Formula & Space group & System & Method & Remark & Result & experiment \\
\hline
KAuSe$_2$ & P4/mbm, tetragonal & - & r²SCAN & without LO-TO splitting & highest zone-center phonon frequency 226 cm-1 & highest zone-centre phonon = 231 cm⁻¹ (far-infrared absorption) \\
AgGa$_2$Al$_5$ & Fmmm, orthorhombic & - & GGA-PBEsol & - & bulk modulus 78 GPa & - \\
SbOCl & P4/nmm, tetragonal & - & SevenNet-0+D3(BJ) (machine-learned potential) & doubtful: it relaxed to a cell whose proportions differ from the given one's by over 8% & formation energy -1.32 eV/atom & SbOCl (monoclinic, P21/c): formation enthalpy = -374 kJ/mol \\
ordered BiBr$_2$I$_{0.5}$Cl$_{0.5}$ & Cm, monoclinic & - & LDA & - & mean electron effective mass 0.59 m_e & - \\
Ga4AlAs5 & I-4 & - & HSE & - & volume 22.9 Å³/atom & - \\
ordered LaW$_2$Si$_{0.5}$Ge$_{1.5}$C & I4mm, tetragonal & - & r²SCAN & - & formation energy -0.38 eV/atom & - \\
Li$_2$Ba$_2$SbBi & P$\bar{6}$m2, hexagonal & - & SevenNet-l3i5 (machine-learned potential) & - & elastic constant C44 15.79 GPa; Poisson's ratio (Hill average) 0.319; longitudinal speed of sound in a polycrystal 3.092 km/s; transverse speed of sound in a polycrystal 1.593 km/s; elastic Debye temperature 166.0 K & - \\
GaAl$_3$N$_3$P & P3m1, trigonal & - & HSE & - & calculated band gap 0.00 eV & - \\
ordered Cd$_{0.5}$Hg$_{0.5}$S & R3m, rhombohedral & at 3 GPa & HSE & - & calculated smallest direct gap 1.094 eV & - \\
β-PbO & - & -1% biaxial strain in the (100) plane & r2SCAN+rVV10 & without LO-TO splitting & highest zone-center phonon frequency 442 cm-1 & - \\
HfTaAg & P4/nmm, tetragonal & - & MACE-MPA-0 (machine-learned potential) & - & volume 19.1 Å³/atom & - \\
ZrRuAl & Cmcm, orthorhombic & - & r²SCAN & - & formation energy -0.69 eV/atom & - \\
Sb4AlP4As & I-4m2 & on the lattice of In4AlP4As & GGA-PBEsol & without LO-TO splitting & highest zone-center phonon frequency 499 cm-1 & - \\
HfTi$_4$Mn & C2/m, monoclinic & -3.6% biaxial strain in the (001) plane & MACE-MPA-0 (machine-learned potential) & - & lowest optical phonon at the zone centre (negative if imaginary) 94.24 cm⁻¹ & - \\
Ta$_3$Ga & Pm$\bar{3}$n, cubic & - & GGA-PBEsol & - & volume 16.9 Å³/atom & - \\
Cd$_3$BeS$_2$Se$_2$ & R3m, rhombohedral & - & HSE & without LO-TO splitting & highest zone-center phonon frequency 600 cm-1 & - \\
ScPdAgZn & F$\bar{4}$3m, cubic & - & MACE-MPA-0 (machine-learned potential) & - & formation energy -0.49 eV/atom & - \\
LaPt$_3$ & Pm$\bar{3}$m, cubic & - & WC+SOC & - & density of states within about 0.2 eV of the Fermi level 0.691 states/eV per atom & - \\
CuGa$_3$As$_2$Se$_2$ & P$\bar{4}$m2, tetragonal & at 3 GPa & GGA-PBEsol & - & lowest optical phonon at the zone centre (negative if imaginary) 50.78 cm⁻¹ & - \\
Ag3As11 & Cm & +2% biaxial strain in the (001) plane & HSE & - & calculated smallest direct gap 1.363 eV; energy relative to the unstrained cell 4.331 meV/atom & - \\
ordered Na$_{1.5}$Li$_{0.5}$SrSe$_2$ & Cm, monoclinic & - & r2SCAN+rVV10 & - & hole mass (harmonic mean over directions) 0.713 m_e; energy of mixing from Li2SrSe2 and Na2SrSe2 in the P-3m1 structure 15.14 meV/atom & - \\
Mg$_5$HgO$_6$ & P$\bar{3}$m1, trigonal & - & PET-OMAD-S (machine-learned potential) & doubtful: the cell is unstable against strain in DFT & elastic constant C11 283.0 GPa; elastic constant C12 79.79 GPa; elastic constant C13 74.53 GPa; elastic constant C33 323.6 GPa; elastic constant C44 -745.3 GPa & - \\
ordered Zr$_{0.5}$Ti$_{0.5}$S$_3$ & Pm, monoclinic & +5.4% shear strain between [010] and [001] & r2SCAN+D3(BJ) & - & lowest optical phonon at the zone centre (negative if imaginary) 67.80 cm⁻¹ & - \\
MgHgSe2 & I-42d & +2% uniaxial strain along [001], other dimensions held & DD-r2SCANH & - & calculated band gap 1.94 eV & - \\
Al3PSb2 & Imm2 & +1.5% biaxial strain in the (001) plane & PET-OMat-S (machine-learned potential) & - & mean lattice thermal conductivity at 300 K 28.09 W/(m K); mean lattice thermal conductivity at 300 K with a single isotope of each element 28.72 W/(m K) & - \\
Zr2SnN & R-3m & - & GGA-PBEsol & - & volume 17.0 Å³/atom & - \\
CaLa$_7$Zn$_2$ & Amm2, orthorhombic & - & GGA-PBEsol & - & density of states within about 0.4 eV of the Fermi level 1.357 states/eV per atom; highest zone-centre vibration of the computed cell 151.6 cm⁻¹; energy of mixing from Ca4Zn and La4Zn in the I4/mmm structure 30.61 meV/atom & - \\
LiScS2 & P-3m1 & - & OFR2 & - & volume 17.6 Å³/atom & - \\
Mn2FeNi & Pmm2 & at 6 GPa & MEAM (force field) & without LO-TO splitting & highest zone-center phonon frequency 271 cm-1 & - \\
Na$_6$AsPS$_8$ & Pm, monoclinic & - & r2SCAN+D3(BJ)-ATM & doubtful: it includes the strain energy of another functional's geometry & energy of mixing from Na3AsS4 and Na3PS4 in the Pmn21 structure 0.233 meV/atom & - \\
SiTe$_2$ & I$\bar{4}$2d, tetragonal & - & RPA@r2SCAN & - & formation energy -0.09 eV/atom & - \\
Mo2Ru3Ni & P-6m2 & +6.75% shear strain between [11-20] and [1-100] & PBEsol+DMFT & - & largest lasting moment of a d shell in the paramagnet 0.234 μB; largest instantaneous moment of a d shell 1.761 μB; mass enhancement of the quasiparticles 1.330 & - \\